At the DFT-LDA level, Cd2MgSSe2 [No. 164] shows a mean atomic volume of 20 Å^3/atom.

At the PET-OMAD-S (machine-learned potential) level, ordered Ge0.5Sn0.5S0.25Te0.75 [No. 123] shows a mean atomic volume of 27 Å^3/atom.

According to HSE06 hybrid DFT, ordered BaMg0.75Zn0.25 [No. 123] (+2.4% biaxial strain in the (001) plane) has a mean atomic volume of 42 Å^3/atom.

According to GGA-PBEsol, PdSn4 [Ccce] (+3% biaxial strain in the (001) plane) has a mean atomic volume of 24 Å^3/atom. Experiment gives unstrained PdSn4 (Ccce) a volume of 23.55 Å³/atom (diffraction).

At the GGA-PBEsol level, Fe3PtPdNi7 [Fmmm] (Fmmm order with 100% unlike pairs) shows a mean atomic volume of 11 Å^3/atom.

At the HSE06 hybrid DFT level, Hf3Ge2 [No. 127] shows a mean atomic volume of 19 Å^3/atom.

At the PET-OMat-S (machine-learned potential) level, inverse Heusler Fe2CoGe (+2% uniaxial strain along [001]) shows a mean atomic volume of 12 Å^3/atom.

According to DFT-LDA, 1T-platinum ditelluride has a mean atomic volume of 24 Å^3/atom. When PtTe2 (P-3m1) is measured, the volume is 24.43 Å³/atom (diffraction).

According to MEAM (force field), Co7Pd [P-6m2] has a mean atomic volume of 12 Å^3/atom.

According to OFR2, TaCu2 [Fd-3m] has a mean atomic volume of 13 Å^3/atom.

According to r2SCAN meta-GGA, V2CrFe [No. 225] has a mean atomic volume of 12 Å^3/atom.

At the PET-OMat-S (machine-learned potential) level, GeS2 [Ibam] (remark: doubtful: it relaxed to a cell whose proportions differ from the given one's by over 8%) shows a mean atomic volume of 35 Å^3/atom. In experiments on GeS2 (I-42d), the volume is 22.88 Å³/atom (diffraction).

At the HSE06+D3 level, hafnium triselenide (HfSe3) [No. 63] (+0.5% biaxial strain in the (010) plane) shows a mean atomic volume of 24 Å^3/atom.

At the GGA-PBEsol level, ordered Cd0.2Hg0.2Zn0.6S [No. 160] shows a mean atomic volume of 21 Å^3/atom.

According to OFR2, VAu [No. 123] (+1.5% uniaxial strain along [001]) has a mean atomic volume of 15 Å^3/atom.

At the PET-MAD-S 1.6 (machine-learned potential) level, Ba2PtFeZn6 [No. 225] shows a mean atomic volume of 22 Å^3/atom.

At the r2SCAN meta-GGA level, LuFeNSe [No. 123] (remark: not the ground state) shows a mean atomic volume of 16 Å^3/atom.

At the MACE-MPA-0 (machine-learned potential) level, ordered In0.5Al0.5P0.25As0.75 [No. 35] (-1.5% biaxial strain in the (001) plane) shows a mean atomic volume of 25 Å^3/atom.

According to r2SCAN+D3(BJ), TeSe3O8 [No. 6] has a mean atomic volume of 14 Å^3/atom.

According to PET-OMat-S+D3(BJ) (machine-learned potential), C3H5N9 [No. 2] (+2% biaxial strain in the (001) plane) has a mean atomic volume of 10 Å^3/atom. Measurements on unstrained C3H5N9 (P-1) find a volume of 9.92 Å³/atom (150 K, diffraction).

According to rev-vdW-DF2, Hf2Te3OCl4 [No. 8] has a mean atomic volume of 26 Å^3/atom.

At the MACE-MPA-0 (machine-learned potential) level, Al2Co [No. 141] shows a mean atomic volume of 14 Å^3/atom.

At the r2SCAN meta-GGA level, CaAuSb [No. 186] (+1.6% biaxial strain in the (10-10) plane) shows a mean atomic volume of 26 Å^3/atom. As measured, unstrained CaAuSb (P63/mmc) has a volume of 23.85 Å³/atom (diffraction).

At the LAK level, Na2LiAg3C6 [No. 155] shows a mean atomic volume of 20 Å^3/atom.

At the r2SCAN meta-GGA level, Ti3InN [Pm-3m] (-2.4% uniaxial strain along [001]) shows a mean atomic volume of 15 Å^3/atom.

According to r2SCAN+D3(BJ), In7GaTe3Se5 [P3m1] has a mean atomic volume of 31 Å^3/atom.

According to HSE12s, Ga2Al2NAs3 [No. 8] has a mean atomic volume of 19 Å^3/atom.

At the MACE-MPA-0 (machine-learned potential) level, Lu2Pd3ZnSi4 [No. 115] shows a mean atomic volume of 17 Å^3/atom.

At the GGA-PBEsol level, BePb3S3Se [No. 47] shows a mean atomic volume of 23 Å^3/atom.

At the HSE06 hybrid DFT level, MgCd2Te3 [No. 9] (+1% uniaxial strain along [010]) shows a mean atomic volume of 35 Å^3/atom.

At the GGA-PBEsol level, HfMnC [No. 189] shows a mean atomic volume of 11 Å^3/atom.

According to GGA-PBEsol, BaSr3Zr4O12 [P-42m] has a mean atomic volume of 14 Å^3/atom.